Computed values

Within revTPSS, tetragonal Nd2FeCoO6 (space group P4/mmm) is found to have a theoretical bandgap of 0.0 eV.
Within MS0, tetragonal ScRhSnAl4 (space group P4/mmm) is found to have a volume per atom of 18 Å³ per atom.
Within SevenNet-0+D3(BJ) (machine-learned potential), monoclinic C7H4BrNS (space group P21) is found to have a wavenumber of the lowest-lying optical phonon at the Brillouin zone centre (negative if imaginary) of 35.22 1/cm.
tetragonal AlSb2GaN4 (space group I-4) was studied in PBEsol, where its volume per atom equals 14 Å³ per atom.
Within PBEsol, B1 RbF (under uniaxial strain of +2% in the [001] direction) is found to have a crystal density of 3.881 g/cm^3, a mean NN distance of 2.795 angstrom, a minimum first-shell distance around Rb of 2.795 angstrom, a maximum distance from Rb to its first-shell neighbors of 2.861 angstrom and an average transverse strain of -0.342 %. Measurements on unstrained RbF (rock-salt, Fm-3m) find a density of 3.74 g/cm³.
Within MACE-MPA-0 (machine-learned potential), hexagonal UReB3 (space group P63/mmc) is found to have a volume per atom of 11 Å³ per atom. In the lab, it shows a volume of 11.40 Å³/atom (diffraction).
Within PBEsol, cubic SrVF6 (space group Fm-3m) (remark: without LO-TO splitting) is found to have an ω_max(Γ) of 636 1/cm.
orthorhombic Hg2CdO3 (space group Cmc21) was studied in PBEsol, where its bulk modulus B_0 equals 86 GPa.
rhombohedral In5Ga2As7 (space group R3m) was studied in SG4, where its wavenumber of the lowest-lying optical phonon at the Brillouin zone centre (negative if imaginary) equals 24.86 1/cm.
Within r²SCAN+D4, monoclinic C14H8S6 (space group P21/c) (at a pressure of 3 GPa) is found to have an electron effective mass m* of 1.72 m_e.
Within LDA, trigonal SnPt4S4Se6 (space group P3m1) is found to have an average DOS within approximately ±0.4 eV of the Fermi level of 0.158 states/eV per atom.
Within r²SCANh, monoclinic LiH3O2 (space group C2/m) (ε_biax = -0.75% in the (001) plane) is found to have a theoretical lowest direct bandgap of 6.726 eV.
orthorhombic Mg3SSe2 (space group Immm) was studied in HSE06, where its ΔH_f equals -1.4 eV per atom.
rhombohedral CsLiInBi (space group R3m) was studied in PBEsol (remark: doubtful), where its static k value equals 19.
TaZnCd2In3 (space group C2/m) was studied in HSE06, where its ΔH_f equals 0.1 eV per atom.
Within PBEsol, BaYLiTe3 (space group Cmcm) is found to have a m_h* (harmonic average over directions) of 0.358 m_e, a G_Hill of 19.69 GPa, a VRH-averaged elastic modulus E of 50.10 GPa, a ν_VRH of 0.272 and a v_L (polycrystal) of 3.380 km s⁻¹.